rutile TiO2 in P42/mnm, -1.5% biaxial strain in the (110) plane by HSE06 => theoretical minimum direct band gap 3.478 eV; vs lab value: unstrained TiO2 (rutile, P42/mnm): smallest direct gap = 3.2 eV
Y2ScAlO6 in P-6m2, no. 187, (0001)-plane biaxial strain: +0.5% by HSEsol => theoretical minimum direct band gap 4.840 eV
Ge2SbScTe5 in P3m1, no. 156, [1-100] axis strained uniaxially by -1% by LDA => theoretical minimum direct band gap 0.390 eV
Hf2GeSiO8 in I-4, no. 82 by HSE06@PBE => theoretical minimum direct band gap 6.726 eV
Na2GeO3 in Cmc21, +2.25% biaxial strain in the (001) plane by PBEsol => theoretical minimum direct band gap 3.236 eV
ordered Sn0.2Ge0.4Si0.4 in Cm, no. 8, (001)-plane biaxial strain: +0.5% by HSE06@PBE => theoretical minimum direct band gap 1.078 eV
Pb6OTe5 in C2/m, no. 12, (001)-plane biaxial strain: +2.4% by HSE06@PBE => theoretical minimum direct band gap 0.942 eV
HfGeO4 in Cmmm, no. 65, (001)-plane biaxial strain: +1.5% by HSE06@PBE => theoretical minimum direct band gap 3.493 eV
PbHgTe2 in R3m, no. 160 by PBE+D3(BJ) => theoretical minimum direct band gap 0.716 eV
α-BeO, (0001)-plane biaxial strain: +3.6% by GW (G0W0 from PBE) => theoretical minimum direct band gap 9.345 eV; vs lab value: unstrained BeO (wurtzite, P63mc): band gap = 10.6 eV
HfSSe in P3m1, +2% uniaxial strain along [11-20], other dimensions held by HSE06 => theoretical minimum direct band gap 2.273 eV
Pb3ZrSn2O9 in Pmm2, no. 25 by HSE06@PBE => theoretical minimum direct band gap 3.358 eV
half-Heusler ZrCoSb in F-43m, no. 216, fixed ZrCoBi cell by PBE => theoretical minimum direct band gap 1.663 eV
ordered Sc0.5In0.5N in P4/mmm, no. 123, [001] axis strained uniaxially by -0.75% by GW (G0W0 from LDA) => theoretical minimum direct band gap 1.782 eV
Ga5AlN6 in P3m1, no. 156, (0001)-plane biaxial strain: +2.4% by HSE06@PBE => theoretical minimum direct band gap 3.157 eV
marcasite-type RuAs2 in Pnnm by PBEsol => theoretical minimum direct band gap 0.796 eV